First-principles data

Q: What does LDA give for a rock-salt MgO supercell with 4 of its 16 Mg atoms replaced by Be (one special quasirandom structure, (111) film biaxially strained by +2%, space group P1, pseudocubic a ≤ b ≤ c) (remark: not checked against measurements; for one orientation of the dopants)?
A: The a-axis length is 4.160 Å, the b-axis lattice constant is 4.167 Å, the cell parameter along the c axis is 4.186 Å, the volume per f.u. is 18.11 Å^3 and the maximum deviation of the cell angles from 90° is 2.4 degrees.

Q: What does GGA-PBEsol give for ferroelectric Pca21-phase ZrO2 with uncompensated V_O (1.56% of O sites) ((111)-oriented film, +2% biaxial strain, Zr32O63 supercell) (remark: not checked against measurements)?
A: The cell length a is 5.298 Å, the b lattice parameter is 5.094 Å and the unit-cell edge c is 5.095 Å.

Task: estimate the r²SCAN result for Ta6Zn7 (R-3m, no. 166).
Answer: lattice parameter a (hexagonal setting) 5.016 Å and lattice parameter c (hexagonal setting) 27.306 Å

Q: What does r²SCAN+rVV10 give for Ti-alloyed polar Pca2₁ Hf0.5Zr0.5O2 with Ti on 6.25% of cation sites ((111)-oriented film at +3% biaxial strain, single Hf15Zr15Ti2O64 special quasirandom structure) (remark: not checked against measurements)?
A: The cell length a is 5.331 Å, the b lattice parameter is 5.084 Å and the unit-cell edge c is 5.090 Å.

Q: What does r²SCAN+rVV10 give for wurtzite Al0.75Sc0.25N with La on 8.33% of the cation sites ((0001) film at -3% biaxial strain, one quasi-random Al32Sc12La4N48 cell) (remark: not checked against measurements)?
A: The cell length a is 3.193 Å and the unit-cell edge c is 5.241 Å.

Task: estimate the GGA-PBEsol result for an anatase TiO2 supercell of 16 formula units with 2 Ti replaced by Gd and 1 O vacancy (energetically preferred among sampled configurations, mechanically free, P1 structure, axes a ≤ b of the anatase parent cell) (remark: not checked against measurements; the anatase cell is probably only metastable).
Answer: a-axis length 3.781 Å, b-axis lattice constant 3.811 Å, cell parameter along the c axis 10.052 Å, volume per f.u. 36.21 Å^3 and maximum deviation of the cell angles from 90° 0.3 degrees

Task: estimate the r²SCAN result for polar o-phase HfO2 with Zr replacing 50% of the cations plane by plane, in adjacent cation planes normal to its b axis (Hf16Zr16O64 periodic cell, no epitaxial constraint, relaxed lattice).
Answer: cell length a 5.266 Å, b lattice parameter 5.051 Å and unit-cell edge c 5.078 Å

Q: What does GGA-PBEsol give for rutile TiO2 with 3 Sc substituting for Ti and 1 Sc interstitial per 16 formula units (lowest-energy config. found, stress = 0, SG P1, ideal rutile axes, a ≤ b) (remark: not checked against measurements; the rutile cell can't hold a distortion that may lower it)?
A: The a-axis length is 4.711 Å, the b-axis lattice constant is 4.828 Å, the cell parameter along the c axis is 2.963 Å, the volume per f.u. is 33.64 Å^3 and the maximum deviation of the cell angles from 90° is 3.2 degrees.

Q: What does r²SCAN+rVV10 give for an anatase TiO2 supercell of 8 formula units with 2 Ti replaced by Nd and 1 O vacancy (energetically preferred among sampled configurations, mechanically free, P1 structure, axes a ≤ b of the anatase parent cell) (remark: not checked against measurements; the anatase cell is probably only metastable; the anatase cell is partly reconstructed)?
A: The a-axis length is 3.717 Å, the b-axis lattice constant is 3.945 Å, the cell parameter along the c axis is 10.781 Å, the volume per f.u. is 38.89 Å^3 and the maximum deviation of the cell angles from 90° is 9.1 degrees.

Task: estimate the r²SCAN+rVV10 result for wz-AlN with a cation-site La concentration of 8.33% ((0001)-oriented film at -1% biaxial strain, single Al44La4N48 special quasirandom structure) (remark: not checked against measurements).
Answer: cell length a 3.148 Å and unit-cell edge c 5.107 Å

Q: What does GGA-PBEsol give for wurtzite GaN with Mg on 4.17% of the cation sites and Sn on 4.17% of the cation sites (stress-free, one quasi-random Ga44Mg2Sn2N48 cell) (remark: not checked against measurements)?
A: The cell length a is 3.202 Å and the unit-cell edge c is 5.210 Å.

Task: estimate the r²SCAN result for B20 rhodium monosilicide (P213, no. 198).
Answer: cell length a 4.683 Å
Measurements on it find a = 4.685 Å (FeSi type).

Q: What does r²SCAN+rVV10 give for polar orthorhombic (Pca21) Hf0.5Zr0.5O2 with Al on 6.25% of the cation sites and compensating vacancies on 1.56% of the O sites ((001) film at +2% biaxial strain, one quasi-random Hf15Zr15Al2O63 cell) (remark: not checked against measurements)?
A: The cell length a is 5.345 Å, the b lattice parameter is 5.119 Å and the unit-cell edge c is 4.996 Å.

Task: estimate the r²SCAN+rVV10 result for Ge-alloyed polar Pca2₁ Hf0.5Zr0.5O2 with Ge on 6.25% of cation sites ((001)-oriented film at +1% biaxial strain, single Hf15Zr15Ge2O64 special quasirandom structure) (remark: not checked against measurements).
Answer: cell length a 5.330 Å, b lattice parameter 5.068 Å and unit-cell edge c 5.023 Å

Task: estimate the r²SCAN result for ThCr2Si2-type SrCo2Si2 (I4/mmm).
Answer: cell length a 3.904 Å and unit-cell edge length c 10.853 Å
In the lab, it shows a = 3.974 Å (powder X-ray diffraction).

Task: estimate the GGA-PBEsol result for rutile TiO2 with 1 Si for Ti in 8 formula units ((001) film at -2% biaxial strain, space group C2/m, the ideal rutile cell's axes a ≤ b) (remark: not checked against measurements).
Answer: a-axis length 4.460 Å, b-axis lattice constant 4.460 Å, cell parameter along the c axis 2.953 Å, volume per f.u. 29.36 Å^3 and maximum deviation of the cell angles from 90° 0.3 degrees

Q: What does GGA-PBEsol give for Hf0.5Zr0.5O2 in the polar orthorhombic Pca2_1 structure with Y replacing 12.5% and Ti replacing 6.25% of the cations, charge-balanced by vacancies on 3.12% of the O sites (stress-free, Hf13Zr13Y4Ti2O62 SQS supercell, one configuration) (remark: not checked against measurements)?
A: The cell length a is 5.204 Å, the b lattice parameter is 5.081 Å and the unit-cell edge c is 5.088 Å.

Task: estimate the r²SCAN result for Re3B (Cmcm, no. 63) (lattice constants a < c < b).
Answer: cell length a 2.897 Å, b lattice parameter 9.341 Å and unit-cell edge length c 7.280 Å
As measured, it has a = 2.89, b = 9.313, c = 7.258 Å (diffraction, on the paper's own axes).

Task: estimate the LDA result for zinc blende Ga0.75Sc0.25N with B on 2.08% of the cation sites (stress-free, one quasi-random Ga35Sc12BN48 cell) (remark: not checked against measurements).
Answer: cell length a 4.525 Å

Task: estimate the LDA result for rutile-structured TiO2 with 1 magnesium substituted for titanium and 1 missing oxygen atom per 8 formula units (most stable candidate in the search, (101) layer of P1 symmetry locked in plane to the RuO2 lattice, rutile prototype axes) (remark: not checked against measurements; for one orientation of the dopants).
Answer: a-axis length 4.581 Å, b-axis lattice constant 4.431 Å, cell parameter along the c axis 2.967 Å, volume per f.u. 30.09 Å^3 and maximum deviation of the cell angles from 90° 1.5 degrees

Task: estimate the GGA-PBEsol result for Mg-substituted perovskite BaTiO3 (1 Mg on Ba sites per 8 formula units) (P4mm phase, no external stress, a ≤ b ≤ c in pseudocubic notation) (remark: not checked against measurements).
Answer: a-axis length 3.928 Å, b-axis lattice constant 3.928 Å, cell parameter along the c axis 4.113 Å, volume per f.u. 63.47 Å^3 and average cation–anion–cation bond angle between linked octahedra 171.3 degrees

Task: estimate the HSE result for Al/F co-substituted polar orthorhombic HfO2, Al at 3.12% of the cation sublattice and F at 1.56% of the anion sublattice (stress-free, Hf31AlO63F SQS supercell, one configuration) (remark: not checked against measurements).
Answer: cell length a 5.253 Å, b lattice parameter 5.023 Å and unit-cell edge c 5.059 Å

Task: estimate the r²SCAN result for wurtzite AlN with 4.17% Li and 4.17% P on the cation sublattice (stress-free, Al44Li2P2N48 SQS supercell, one configuration) (remark: not checked against measurements).
Answer: cell length a 3.102 Å and unit-cell edge c 4.972 Å

Q: What does r²SCAN give for wz-AlN with a cation-site B concentration of 25% (stress-free, Al36B12N48 SQS supercell, one configuration) (remark: not checked against measurements)?
A: The cell length a is 2.976 Å and the unit-cell edge c is 4.807 Å.

Task: estimate the GGA-PBEsol result for sphalerite-type ZnO with Li and In occupying 8.33% and 8.33% of the cation sublattice, respectively (stress-free, Zn40Li4In4O48 SQS supercell, one configuration) (remark: not checked against measurements).
Answer: cell length a 4.572 Å

Task: estimate the GGA-PBEsol result for wurtzite GaN with 8.33% Mg and 8.33% Ti on the cation sublattice ((0001)-oriented film at -2% biaxial strain, single Ga40Mg4Ti4N48 special quasirandom structure) (remark: not checked against measurements).
Answer: cell length a 3.145 Å and unit-cell edge c 5.247 Å

Task: estimate the r²SCAN result for layered hexagonal (held flat) AlN with Mg on 25% of the cation sites and Si on 25% of the cation sites (stress-free, one quasi-random Al24Mg12Si12N48 cell) (remark: not checked against measurements).
Answer: cell length a 3.309 Å and unit-cell edge c 4.166 Å

Task: estimate the GGA-PBEsol result for polar orthorhombic (Pca21) Hf0.5Zr0.5O2 with Al on 3.12% of the cation sites, Ga on 3.12% of the cation sites and compensating vacancies on 1.56% of the O sites (stress-free, one quasi-random Hf15Zr15AlGaO63 cell) (remark: not checked against measurements).
Answer: cell length a 5.233 Å, b lattice parameter 5.018 Å and unit-cell edge c 5.050 Å

Q: What does r²SCAN give for Mg2Cu (Fddd) (with a the shortest axis and c the longest)?
A: The cell length a is 5.2295 Å, the b lattice parameter is 8.9489 Å and the unit-cell edge length c is 18.1942 Å.
As measured, Mg2Cu (Fddd) has a = 5.29, c = 18.33 Å (on the paper's own axes).

Q: What does GGA-PBEsol give for layered hexagonal (held flat) Al0.67Sc0.33N with Zn on 6.25% of the cation sites and compensating vacancies on 2.08% of the N sites (stress-free, one quasi-random Al29Sc16Zn3N47 cell) (remark: not checked against measurements)?
A: The cell length a is 3.450 Å and the unit-cell edge c is 4.274 Å.

Q: What does r²SCAN+rVV10 give for wurtzite AlN with Ti on 8.33% of the cation sites and C on 8.33% of the anion sites (stress-free, one quasi-random Al44Ti4C4N44 cell) (remark: not checked against measurements)?
A: The cell length a is 3.138 Å and the unit-cell edge c is 4.976 Å.

Task: estimate the LDA result for HfO2 (polar orthorhombic Pca2₁) doped with Eu on 6.25% of the cation sublattice and charge-balanced by vacancies on 1.56% of O sites (stress-free, Hf30Eu2O63 SQS supercell, one configuration) (remark: not checked against measurements).
Answer: cell length a 5.201 Å, b lattice parameter 4.997 Å and unit-cell edge c 5.031 Å